Computed values

Task: estimate the PET-MAD-S 1.6 (machine-learned potential) result for Ag1 Al1 Cd2 (F-43m, No. 216).
Answer: volume 19.2 Å³/atom

Q: What does DFT (r2SCAN) give for Ag3Au2InSn2 (Pm) (-1.6% uniaxial strain along [001])?
A: The volume is 20.7 Å³/atom.

Measurements on unstrained SiC (F-43m) find a volume of 10.35 Å³/atom (diffraction).
Task: estimate the MACE-MPA-0 (machine-learned potential) result for 3C-silicon carbide (F-43m, No. 216) (+2.4% uniaxial strain along [110]).
Answer: volume 10.7 Å³/atom

Q: What does MACE-MPA-0 (machine-learned potential) give for Pb2ZrTiO6 (P4mm)?
A: The volume is 14.7 Å³/atom.

Task: estimate the vdW-DF2 result for PtSeTe (P3m1) (at 2 GPa) (remark: doubtful: it relaxed to a cell whose proportions differ from the given one's by over 8%).
Answer: volume 25.8 Å³/atom

Task: estimate the MACE-MPA-0 (machine-learned potential) result for Mo1 N3 Nb1 Zr1 (P2₁/m, No. 11) (remark: doubtful: it relaxed to a cell whose proportions differ from the given one's by over 8%).
Answer: volume 11.2 Å³/atom

Q: What does DFT-PBE give for Ni1 P1 Zr2 (P2₁/m, No. 11) (+0.8% biaxial strain in the (001) plane)?
A: The volume is 17.0 Å³/atom.

Task: estimate the PET-OMat-S (machine-learned potential) result for Bi2 In1 N3 (P-3m1, No. 164).
Answer: volume 15.7 Å³/atom